Calculated properties

Rh5NiAl6 (space group Cmmm) was studied in SevenNet-l3i5 (machine-learned potential), where its atomic volume equals 13 Å3/atom.
TiNiAgAl (space group F-43m) was studied in PET-OMat-S (machine-learned potential), where its atomic volume equals 15 Å3/atom.
Within BLYP, half-Heusler TiNiSn is found to have an atomic volume of 18 Å3/atom. Experimentally, it has a volume of 17.47 Å³/atom (diffraction).
HfS2 (space group P6_3/mmc) was studied in HSE06+D3, where its theoretical band gap equals 1.1 eV. As measured, HfS2 (P-3m1) has a band gap of 1.96 eV (n-type).
TiCoNiAl (space group F-43m) was studied in DFT-HSE06, where its theoretical band gap equals 0.0 eV.
MgAl2O4 spinel was studied in DFT-HSE06, where its theoretical direct gap Eg,dir equals 7.218 eV and its mh* (harmonic average over directions) equals 2.515 m_0.
VFe2C (space group Pna2_1) (uniaxial strain ε = -0.75% along [100]) was studied in SevenNet-0 (machine-learned potential), where its atomic volume equals 10 Å3/atom.
Within DFT-HSE06, La4CoNi3O10 (space group P-1) is found to have a unit-cell edge length a of 5.544 Å, a unit-cell edge length b of 5.545 Å, a unit-cell edge length c of 7.514 Å, a density of 6.868 g/cm3 and a nearest-neighbor distance averaged over all atoms of 1.993 Å.
Within DFT-HSE06, La2AgHg (space group Fm-3m) is found to have a bulk modulus K of 53 GPa.
Within N12, LuIn2BiTe4 (space group P2/m) is found to have a heat of formation of -0.5 eV/atom.
Co2WGe3 (space group P-4m2) was studied in DFT-HSE06, where its mean density of states in a window of roughly ±0.2 eV centred on EF equals 0.080 states/eV per atom.
AgBGe4N4 (space group P-43m) was studied in DFT-PBEsol, where its density equals 2.595 g/cm3, its nearest-neighbor distance averaged over all atoms equals 1.723 Å, its unit-cell edge length a equals 6.677 Å and its mean first-shell distance at the Ge site equals 1.636 Å.